| compound | symmetry | system | functional | remark | result | experimental value |
|---|---|---|---|---|---|---|
| Ni2PtAl3 | P3m1 | - | MACE-MPA-0 (machine-learned potential) | - | energy of formation -0.37 eV/atom | - |
| NbC | No. 194 | - | RPA@r²SCAN | - | energy relative to the rocksalt structure 10.82 meV/atom | - |
| SrMg4Ag5 | No. 123 | - | r²SCAN | without LO-TO splitting | top optical phonon 261 cm-1 | - |
| AlB2-type MnB2 | No. 191 | - | PBEsol | not the ground state | net moment 0.57 μB/atom | saturation moment per atom 0.19 μB (per Mn atom, corrected for Mn3B4 impurity) |
| MoAl5 | No. 167 | - | r²SCAN | - | energy of formation -0.26 eV/atom | - |
| Zr2WSi2 | No. 127 | - | PBEsol | - | density of states within about 0.2 eV of the Fermi level 0.333 states/eV per atom | - |
| Ta2Mo5Co | No. 47 | - | r²SCAN | - | density of states within about 0.2 eV of the Fermi level 0.503 states/eV per atom; spin polarisation near the Fermi level 4.29 %; largest spin moment on one atom 1.649 μB | - |
| ordered Cd0.5Hg0.5S0.5Se0.5 | No. 156 | ε_biax = -2.4% in the (0001) plane | r²SCAN | - | energy relative to the unstrained cell 8.932 meV/atom; mean in-plane stress, positive in tension -2.091 GPa | - |
| NaLiTiF6 | No. 149 | - | WC | - | calculated smallest direct gap 4.905 eV | - |
| BaPdO3 | No. 194 | - | MACE-MPA-0 (machine-learned potential) | without LO-TO splitting | top optical phonon 545 cm-1 | - |
| Pb6S2SeTe3 | No. 47 | ε_biax = +1.5% in the (001) plane | r²SCAN | - | energy relative to the unstrained cell 3.927 meV/atom; mean in-plane stress, positive in tension 1.301 GPa | - |
| MgPt2Ni | No. 123 | collinear AFM, moments changing sign from one (100) plane to the next | LDA | - | net moment 0.00 μB/atom | - |
| ZrIrCo | No. 74 | - | PET-OMat-S (machine-learned potential) | - | bulk modulus 205 GPa | - |
| MoZrNbN2 | No. 160 | - | r²SCAN | - | density of states within about 0.2 eV of the Fermi level 0.404 states/eV per atom | - |
| Ru2Al3 | No. 139 | - | r²SCAN | - | volume 13.5 Å³/atom | - |
| HfTaC2 | No. 166 | - | PET-OMat-S (machine-learned potential) | - | volume 11.8 Å³/atom | - |
| Ba2HfO4 | I4/mmm | - | GLLB-SC | - | calculated band gap 6.31 eV | - |
| Li4Sr4Bi3Sb | No. 107 | uniaxial strain ε = +0.75% along [100] | HSE06 | - | volume 29.0 Å³/atom | - |
| BaSrCrNbO6 | No. 216 | FM spin arrangement | mBJ | - | net moment 0.30 μB/atom | - |
| NbMo2CrN2 | No. 99 | +3% biaxial (001) strain at constant perpendicular cell length | r²SCAN-L | - | net moment 0.34 μB/atom | - |
| cinnabar-type HgSe | - | under 0.5 GPa pressure | rev-vdW-DF2 | without LO-TO splitting | top optical phonon 203 cm-1 | HgSe (F-43m) at ambient pressure: highest zone-centre phonon 133 cm⁻¹ (90 K, Raman scattering) |
| Ba2LaNbO6 | No. 12 | - | HSE06 | - | volume 16.0 Å³/atom | volume 15.61 Å³/atom (300 K, diffraction) |
| half-Heusler YNiBi | F-43m | -1% biaxial strain in the (001) plane | r²SCAN | - | energy relative to the unstrained cell 3.001 meV/atom; mean in-plane stress, positive in tension -2.120 GPa | - |
| TaNbPd6 | P-6m2 | +2% biaxial strain in the (11-20) plane, other dimensions held | PET-MAD-S 1.6 (machine-learned potential) | - | energy relative to the unstrained cell 15.02 meV/atom; mean in-plane stress, positive in tension 7.430 GPa | - |
| C2H6ISb | Pbca | - | optB88-vdW | - | calculated smallest direct gap 2.498 eV | - |
| ordered Hg0.25Zn0.75Te | No. 121 | - | HSE06 | - | volume 30.4 Å³/atom | - |
| GaAl4BAs6 | No. 156 | - | r²SCAN | - | elastic constant C33 174.3 GPa; elastic constant C44 43.25 GPa; Poisson's ratio (Hill average) 0.251; Vickers hardness (empirical estimate) 7.196 GPa; longitudinal speed of sound in a polycrystal 5.894 km/s; transverse speed of sound in a polycrystal 3.398 km/s | - |
| LiZrIrSn | No. 216 | - | PBEsol | - | mean electron mass 0.54 m_e | - |
| ordered Ta0.5Nb0.5As | No. 8 | - | revTPSS | doubtful: it includes the strain energy of another functional's geometry | energy of formation -0.43 eV/atom | - |
| LiLa2NbO6 | No. 14 | ε_biax = +2.4% in the (001) plane | HSE06 | - | volume 13.2 Å³/atom | - |
| LiFeO2 | No. 141 | parallel spins | PBEsol | - | lattice constant a 3.987 Å; lattice constant c 8.115 Å; density 4.879 g/cm³; mean distance to the nearest neighbour 1.947 Å | LiFeO2 (I41/amd): a = 4.047, c = 8.746 Å (powder, 295 K, time-of-flight neutron diffraction); LiFeO2 (cubic, Fm-3m): density 4.368 g/cm³ (single crystal) |
| La2Ir5PtCd | Cm | - | r²SCAN | - | density of states within about 0.2 eV of the Fermi level 0.825 states/eV per atom | - |